formula & symmetry & case & measured & theory & remark & result \\
\hline
ordered ZnS$_{0.5}$Se$_{0.5}$ & P6$_3$mc, No. 186 & +2% equibiaxial strain in (0001) & - & PBE & without LO-TO splitting & ω$_{max}$(Γ) 312 cm^-1 \\
TiIn3O6 & R3 & - & - & r²SCAN & - & net spin moment 0.1 Bohr magnetons per atom \\
ordered W$_{0.5}$Mo$_{0.5}$Te$_2$ & P2$_1$/m, No. 11 & +2.4% equibiaxial strain in (001) & - & rVV10 & - & longest Te–X distance (X = first-shell neighbor) 2.931 Å; strain perpendicular to the (001) plane -2.942 % \\
simple cubic Sn & - & under an applied pressure of 0.5 GPa & Sn (β, I41/amd) at ambient pressure: bulk modulus 58.2 GPa (293 K) & WC & - & bulk modulus B 57 GPa \\
LiMnPO4 & I-4 & - & - & PBE+U & - & net spin moment 0.7 Bohr magnetons per atom \\
AsMg$_2$PZn & P3m1, No. 156 & - & - & LDA & - & bulk modulus B 70 GPa \\
V2CrN3 & Immm & - & - & PBE & doubtful & crystal density 6.146 g cm⁻³; mean nearest-neighbor separation 2.040 Å; unit cell dimension a 2.930 Å; b 4.151 Å; cell parameter along the c axis 8.703 Å; average V-site bond length (6 nearest neighbors) 2.067 Å \\
ZnSnO2 & Pmm2 & - & - & rev-vdW-DF2 & - & unit cell dimension a 5.509 Å; b 5.531 Å; cell parameter along the c axis 8.890 Å; crystal density 5.298 g cm⁻³; mean nearest-neighbor separation 2.071 Å \\
Cu2ZnSnO4 & P-3m1 & -1% biaxial strain in the (0001) plane & - & rigid-ion Morse (force field) & - & V/N 13 A^3/atom \\
rock-salt TaC & Fm-3m & - & plasma energy 7.9 eV (fit to optical phase data) & LDA & - & D(E) averaged from about 0.2 eV below to about 0.2 eV above E$_F$ 0.312 states/eV per atom; average v$_F$ 9.668 10⁵ m/s; orientationally averaged unscreened plasma frequency 8.219 eV; ρ × λ (directional average) 6.978 10⁻¹⁶ Ω m² \\
orthorhombic CrO$_3$Sm & - & - & a = 3.86 Å (perovskite, pseudocubic cell, on the paper's own axes) & PBE+U & - & unit cell dimension a 5.627 Å; b 7.746 Å; cell parameter along the c axis 5.405 Å \\
yttrium bismuth telluride YBiTe$_2$ & P3m1, No. 156 & - & - & PBE+D3(BJ) & - & unit cell dimension a 4.254 Å; cell parameter along the c axis 24.83 Å; crystal density 7.081 g cm⁻³; mean nearest-neighbor separation 3.053 Å; smallest first-neighbour distance of tellurium 2.966 Å; longest Te–X distance (X = first-shell neighbor) 3.354 Å \\